| Crystal | Symmetry | System | observed | Functional | Remark | Volume [Å³/atom] |
|---|---|---|---|---|---|---|
| V8Co | I4/mmm | - | - | DFT (r2SCAN) | - | 12.8 |
| Co8Ir | I4/mmm, #139 | - | - | DFT (PBEsol) | - | 10.8 |
| pyrite-type PdSe2 | - | under uniaxial strain of -1% in the [010] direction | unstrained PdSe2 (Pbca): volume = 21.20 Å³/atom (diffraction) | LDA+SOC | - | 18.9 |
| SnSiGeO6 | P1, #1 | (010)-plane biaxial strain: +2.4% | - | DFT (PBEsol) | - | 14.7 |
| Al4In2As5Sb | P3m1, #156 | - | - | DFT (r2SCAN) | - | 25.7 |
| Zr4N2O5 | I4cm, #108 | (110)-plane biaxial strain: +2% | - | DFT (PBEsol) | - | 12.0 |
| NbSn2AlO6 | Amm2, #38 | - | - | DFT (r2SCAN) | - | 12.6 |
| CClN | P4/nmm, #129 | - | CClN (Pmmn): volume = 21.63 Å³/atom (diffraction) | HSE06+D3 | - | 22.4 |
| YSeCl | Pmmn | - | - | rev-vdW-DF2 | - | 28.5 |
| AgBiS2 | R3m | - | AgBiS2 (P-3m1): volume = 22.79 Å³/atom (diffraction) | MN15 | doubtful: it relaxed to a cell whose proportions differ from the given one's by over 8% | 25.0 |
| Ti3InN | Pm-3m | +2% biaxial strain in the (001) plane | - | DFT (PBEsol) | - | 14.5 |
| Ag2USi2 | I4/mmm, #139 | - | - | PET-OMat-S (machine-learned potential) | - | 18.4 |
| Al2In4N3Sb3 | P3m1, #156 | - | - | MACE-MPA-0 (machine-learned potential) | doubtful: it relaxed to a cell whose proportions differ from the given one's by over 8% | 23.0 |
| Al2Ba2O5 | P4/mmm, #123 | 20 GPa | - | SCAN | - | 11.9 |
| stannite-type SnHgCu2Se4 | - | - | volume = 24.25 Å³/atom (diffraction) | DFT (PBEsol) | - | 24.3 |
| C4H9Cl2F3O3PTeSb | P21/c | - | - | SevenNet-l3i5+D3(BJ) (machine-learned potential) | - | 13.1 |
| V2Cu2Se3S3 | Pm, #6 | under uniaxial strain of +1.5% in the [001] direction | - | rev-vdW-DF2 | - | 17.9 |
| Au8SiGe3S12 | P1 | - | - | DFT (r2SCAN) | - | 24.0 |
| Pd4V3Ta | Pmm2, #25 | - | - | DFT (PBEsol) | - | 14.4 |
| InHf3N | Pm-3m, #221 | - | - | DFT (PBEsol) | - | 17.2 |
| Zn2Pb2S3Te | Amm2, #38 | 1 GPa | - | DFT (r2SCAN) | - | 27.2 |
| KO | Cmce, #64 | - | volume = 19.10 Å³/atom (diffraction) | hybrid DFT (HSE06) | - | 19.2 |
| ZrCdO3 | Pnma, #62 | 10 GPa | - | DFT (r2SCAN) | - | 12.1 |
| Al2Mn | P4/mmm, #123 | ↑↑ spin arrangement | - | DFT (r2SCAN) | doubtful | 16.3 |
| Hg2Pb2SeTe3 | R-3m, #166 | - | - | DFT (r2SCAN) | - | 30.2 |
| Ga3RuSc3Ge2 | P-62m, #189 | - | - | DFT (PBEsol) | - | 17.0 |
| PtMo | Pmma, #51 | under uniaxial strain of -1% in the [100] direction | - | hybrid DFT (HSE06) | - | 14.8 |
| HfCs2O3 | Cmcm, #63 | - | - | r2SCAN+D3(BJ) | - | 21.2 |
| Li2TaBiO6 | R3 | - | - | SevenNet-0 (machine-learned potential) | - | 11.5 |
| Mg4S2I3Br | Cm, #8 | - | - | PET-OMat-S+D3(BJ) (machine-learned potential) | - | 25.3 |
| InGaMgO4 | R3m | - | - | DFT (PBEsol) | - | 11.7 |
| Al3Ga2PdMg3 | P-62m, #189 | - | - | r2SCAN-L | - | 17.6 |